We ran PET-OMAD-S (machine-learned potential) on Ge<sub>7</sub>S<sub>5</sub>Se<sub>2</sub> (space group R-3m) (remark: without LO-TO splitting) and found that its maximum zone-center phonon frequency (no LO-TO splitting) is 244 cm^-1.

We ran CHGNet 0.3.0 (machine-learned potential) on Sr<sub>2</sub>CuO<sub>3</sub> (distrontium cuprate) (space group Immm) and found that its atomic volume is 15 Å3/atom. Measurements on Sr2CuO3 (Immm) find a volume of 14.54 Å³/atom (diffraction).

When SrSnV2O8 (space group P-3m1) (-1.5% biaxial strain in the (11-20) plane) is calculated with r²SCAN, the a is 5.520 angstrom, the c-axis lattice parameter is 6.771 angstrom, the ρ<sub>calc</sub> is 3.999 g cm⁻³, the average nearest-neighbour interatomic distance is 1.793 angstrom, the shortest O–X distance (X in the first shell) is 1.630 angstrom and the distance from O to its farthest first-shell neighbor is 1.731 angstrom.

We ran GGA-PBEsol on ScYInGa (space group P4mm) and found that its θ<sub>D</sub> from the mean sound velocity is 259.6 K.

When TaVWRu (space group P4mm) is calculated with PET-MAD-S 1.6 (machine-learned potential) (remark: without LO-TO splitting), the maximum zone-center phonon frequency (no LO-TO splitting) is 282 cm^-1.

We ran PET-OMAD-S (machine-learned potential) on AgBaAs (space group P-6m2) and found that its atomic volume is 27 Å3/atom. As measured, AgBaAs (P63/mmc) has a volume of 27.32 Å³/atom (diffraction).

When Ba2AgAuO4 (space group C2/m) is calculated with r²SCAN+D4 (remark: doubtful: the cell and its end members may not have kept one structure), the energy relative to the composition-weighted average of BaAuO<sub>2</sub> and BaAgO<sub>2</sub> in their C2/m forms is 54.26 meV/atom.

When ScZr4 (space group I4/m) is calculated with TM, the enthalpy of formation is 0.0 eV atom⁻¹.

We ran GGA-PBEsol on KSrSb (space group P6<sub>3</sub>/mmc) and found that its bulk modulus B is 27 GPa.

We ran PET-OMat-S (machine-learned potential) on Ta5V (space group P4/mmm) (-1.5% uniaxial strain along [110]) and found that its lowest zone-center optical phonon frequency (negative if imaginary) is 46.92 cm^-1.

We ran MACE-MPA-0 (machine-learned potential) on BeZn<sub>2</sub>CdSeTe<sub>3</sub> (space group Pm) and found that its atomic volume is 28 Å3/atom.

When VGeSb (space group I4mm) is calculated with PET-OMAD-S (machine-learned potential) (remark: without LO-TO splitting), the maximum zone-center phonon frequency (no LO-TO splitting) is 232 cm^-1.

We ran r²SCAN+D3(BJ)+SOC on Nb<sub>2</sub>CSe<sub>2</sub> (space group R-3m) and found that its mean density of states in a window of roughly ±0.2 eV centred on E<sub>F</sub> is 0.210 states/eV per atom.

When LiAgZnIn (space group F-43m) (on the lattice of PdAgZnIn) is calculated with r²SCAN, the mean density of states in a window of roughly ±0.2 eV centred on E<sub>F</sub> is 0.234 states/eV per atom and the average v<sub>F</sub> is 13.17 10⁵ m/s.

When hcp aluminum (space group P6<sub>3</sub>/mmc) (+1.6% uniaxial strain along [0001]) is calculated with r²SCAN, the a is 2.810 angstrom, the c-axis lattice parameter is 4.714 angstrom, the ρ<sub>calc</sub> is 2.779 g cm⁻³, the average nearest-neighbour interatomic distance is 2.810 angstrom, the shortest Al–X distance (X in the first shell) is 2.810 angstrom and the distance from Al to its farthest first-shell neighbor is 2.861 angstrom. Experiment gives unstrained Al (Fm-3m) a density of 2.7 g/cm³ (cast).

We ran LDA on AuNa<sub>2</sub>Ag (space group I-4m2) (remark: doubtful: it includes the strain energy of another functional's geometry) and found that its energy relative to the composition-weighted average of AuAg<sub>3</sub> and AuNa<sub>3</sub> in their I4/mmm forms is -16.66 meV/atom.